Computed values

trigonal N2 Si1 Zn1 [P3m1] (under 12 GPa) was studied in r2SCAN meta-GGA, where its volume per atom equals 9.9 Å^3/atom.
Within DFT (PBEsol), monoclinic Cd1 Cu1 O4 V1 [Cm] (remark: doubtful) is found to have a volume per atom of 11.2 Å^3/atom. As measured, Cd1 Cu1 O4 V1 (Cmcm) has a volume of 12.72 Å³/atom (diffraction).
In7As4Sb3 [R3m] was studied in r2SCAN meta-GGA, where its volume per atom equals 31.3 Å^3/atom.
Within rVV10, monoclinic F3 Mo1 [C2/m] is found to have a volume per atom of 12.1 Å^3/atom. Experimentally, F3 Mo1 (Pm-3m) has a volume of 14.81 Å³/atom (diffraction).
Within PET-OMat-S+D3(BJ) (machine-learned potential), MgZrTiO5 [Cmc21] (at 4 GPa) is found to have a volume per atom of 12.2 Å^3/atom.
tetragonal Pb2 Se1 Te2 Zn1 [I-4m2] was studied in HISS, where its volume per atom equals 37.7 Å^3/atom.
Within SevenNet-0 (machine-learned potential), In2GaN3 [Pm] is found to have a volume per atom of 14.6 Å^3/atom.
orthorhombic Al1 Zr5 [Cmmm] was studied in HSE06 hybrid DFT, where its volume per atom equals 21.8 Å^3/atom.